Ba3Sb2O (Pbam): theory against experiment

### Volume
| source | value | notes |
|---|---|---|
| r2SCAN+rVV10 | 33.48 Å³/atom | calculated |
| r2SCAN | 34.24 Å³/atom | calculated |
| measured | 33.35 Å³/atom | 293 K, diffraction |